PBEsol run on rhombohedral B2AsBi in #160 (remark: doubtful: the gap is so narrow that the bands may be crossed or inverted) finished: theoretical lowest direct band-gap energy E_dir = 0.190 eV
HSE06 run on tetragonal Y2O2Te (yttrium oxytelluride) in #139, -1% isotropic strain within the (110) plane finished: theoretical lowest direct band-gap energy E_dir = 3.022 eV, hole eff. mass (directional harmonic avg.) = 0.411 mₑ
r2SCAN run on 9R-barium germanate finished: theoretical lowest direct band-gap energy E_dir = 2.802 eV
SCAN run on rhombohedral RbClF6 in #166, lattice parameters set to KClF6 values finished: theoretical lowest direct band-gap energy E_dir = 3.650 eV
HSE06 run on tetragonal indium monotelluride, +1.6% [001] uniaxial strain finished: theoretical lowest direct band-gap energy E_dir = 0.431 eV, median optical transition energy E_med = 3.391 eV [experimental value: unstrained InTe (tetragonal TlSe-type, I4/mcm): band gap = 0.4 eV (77 K, scanning tunnelling spectroscopy)]
HSE06+D3(BJ) run on 1T-Sc2CCl2 in #164 finished: theoretical lowest direct band-gap energy E_dir = 2.030 eV, hole eff. mass (directional harmonic avg.) = 0.957 mₑ
GW (G0W0 from r²SCAN) run on rhombohedral Cd6S5Te in #146, +1% [1-100] uniaxial strain finished: theoretical lowest direct band-gap energy E_dir = 1.866 eV
GW (G0W0 from r²SCAN) run on monoclinic Na6Si2O7 (sodium pyrosilicate) in #12 finished: theoretical lowest direct band-gap energy E_dir = 5.135 eV
mBJ run on triclinic ZnIn3AsTe4 in #1 finished: theoretical lowest direct band-gap energy E_dir = 1.304 eV
HSE06 run on Na2YAsO4 in P2/m finished: theoretical lowest direct band-gap energy E_dir = 2.959 eV, median optical transition energy E_med = 7.362 eV
HSE06+D3(BJ) run on C16H20S2 in P-1, at 1 GPa finished: theoretical lowest direct band-gap energy E_dir = 3.290 eV
HSE06 run on rhombohedral ZnIn4P4Se in #160, lattice parameters set to ZnIn4P4S values finished: theoretical lowest direct band-gap energy E_dir = 1.488 eV